Simulation summary

HfTi3Si2Ge2 (Pm) was studied in DFT (LDA), where its electronic density of states near the Fermi level (within about 0.2 eV) equals 0.291 states/eV per atom.
Within HSE06@PBE, trigonal CaMg<sub>2</sub>Bi<sub>2</sub> (P-3m1, trigonal) (uniaxial strain ε = +1.5% along [0001]) is found to have a theoretical E<sub>g</sub>^dir of 1.180 eV.
monoclinic silver chromium disulfide (AgCrS<sub>2</sub>) (C2/m, monoclinic) (ε<sub>biax</sub> = +2.4% in the (001) plane, all other strains zero) was studied in DFT-PBEsol, where its mean nearest-neighbour distance equals 2.380 Å, its shortest S–X distance (X in the first shell) equals 2.371 Å and its maximum first-shell bond length around sulfur equals 2.407 Å.
CdHgAsBr (R3m) (-3.6% uniaxial strain along [0001], other dimensions held) was studied in PET-OMat-S+D3(BJ) (machine-learned potential), where its strain energy equals 6.094 meV atom⁻¹ and its axial stress under uniaxial loading (tensile positive) equals -1.763 GPa.
cubic indium nitride (InN) (F-43m, cubic) (ε<sub>biax</sub> = +3% in the (111) plane, all other strains zero) was studied in DFT-PBE (remark: without LO-TO splitting), where its top zone-centre optical mode equals 407 cm⁻¹. In the lab, InN (F-43m) shows a highest zone-centre phonon of 457 cm⁻¹ (film, Raman scattering).
Within DFT-PBEsol, SrAg2Ge2 (I4/mmm) is found to have a ΔE<sub>f</sub> of -0.38 eV per atom.
Within DFT (LDA), InAlZnO4 (R3m) (+2% biaxial strain in the (0001) plane) (remark: doubtful) is found to have a hole effective mass (harmonic mean over directions) of 2.027 m_0.
Within PET-OMat-S (machine-learned potential), Mg3HgSTe3 (P3m1) is found to have a ΔE<sub>f</sub> of -0.78 eV per atom.
Within PET-OMAD-S (machine-learned potential), orthorhombic Ga<sub>4</sub>Sb<sub>3</sub>Bi (Amm2, orthorhombic) (remark: without LO-TO splitting) is found to have a top zone-centre optical mode of 208 cm⁻¹.
Within SevenNet-0 (machine-learned potential), monoclinic InGaAlAs<sub>3</sub> (Cm, monoclinic) is found to have a Debye temperature (elastic) of 251.2 K.
hexagonal GaBN<sub>2</sub> (P-62m, hexagonal) was studied in rev-vdW-DF2, where its average electron effective mass equals 0.40 m_0.
Within TPSS, tetragonal Pb<sub>2</sub>ZrSnO<sub>6</sub> (P4mm, tetragonal) (at a pressure of 7.5 GPa) (remark: doubtful: it includes the strain energy of another functional's geometry) is found to have a ΔH relative to Fm-3m of -8.30 meV atom⁻¹.
Within DFT-PBE, rhombohedral Zr<sub>2</sub>CN (R-3m, rhombohedral) is found to have an electronic density of states near the Fermi level (within about 0.4 eV) of 0.258 states/eV per atom and a relative energy vs. P-3m1 ordering of -26.93 meV atom⁻¹.
Within DFT-PBEsol, orthorhombic HfPtSi (Pnma, orthorhombic) (+1% isotropic strain within the (001) plane) is found to have a mean atomic volume of 16.0 Å³/atom. In experiments on unstrained HfPtSi (Pnma), the volume is 15.91 Å³/atom (diffraction).
Within DFT-PBEsol, W2MoO9 (P-3m1) is found to have a mean atomic volume of 13.7 Å³/atom.
Within PBE+D3(BJ), trigonal Ga<sub>4</sub>Se<sub>3</sub>S (P3m1, trigonal) (uniaxial strain ε = +2% along [1-100]) is found to have a mean atomic volume of 24.1 Å³/atom.
Within DFT-r2SCAN, zuktamrurite (iron diphosphide) (+4.5% isotropic strain within the (001) plane) is found to have a lowest optical-branch frequency at the BZ center (negative for an imaginary mode) of 206.0 cm⁻¹.
trigonal ZrSi<sub>4</sub>C<sub>5</sub> (P3m1, trigonal) was studied in PET-OMAD-S (machine-learned potential), where its lowest optical-branch frequency at the BZ center (negative for an imaginary mode) equals -34.42 cm⁻¹.
Within DFT-PBEsol, cubic Y2O3 (Ia-3) (-1.2% biaxial strain in the (001) plane) is found to have a theoretical bandgap of 4.14 eV. Experiment gives unstrained Y2O3 (Ia-3) a band gap of 5.7 eV.
Within DFT-PBE, cubic In<sub>3</sub>GaN<sub>4</sub> (P-43m, cubic) (remark: doubtful: so small a gap may close between the k-points) is found to have a theoretical bandgap of 0.02 eV.
ZrN (P63/mmc) was studied in DFT-r2SCAN, where its electronic density of states near the Fermi level (within about 0.2 eV) equals 0.262 states/eV per atom, its Voigt–Reuss–Hill shear modulus equals 152.9 GPa, its Hill Young's modulus E<sub>H</sub> equals 383.3 GPa, its single-crystal elastic constant C11 equals 501.5 GPa, its single-crystal elastic constant C12 equals 147.6 GPa and its single-crystal elastic constant C13 equals 121.3 GPa. In experiments on ZrN (cubic rocksalt, Fm-3m), the shear modulus is 157 GPa. In experiments on ZrN (fcc, Fm-3m), the Young's modulus is 510 GPa.
Within DFT (LDA), trigonal Ge<sub>2</sub>SbGaTe<sub>5</sub> (P3m1, trigonal) (-1.6% isotropic strain within the (0001) plane) is found to have an electronic density of states near the Fermi level (within about 0.2 eV) of 0.329 states/eV per atom, a strain energy of 3.562 meV atom⁻¹ and an average in-plane stress (σ<sub>xx</sub> + σ<sub>yy</sub>)/2 (tensile > 0) of -1.313 GPa.
cubic InGa (Pm-3m, cubic) was studied in DFT-PBE, where its mean atomic volume equals 23.3 Å³/atom.
Within DFT-PBE, GaAl2As3 (P3m1) is found to have a mean atomic volume of 23.6 Å³/atom.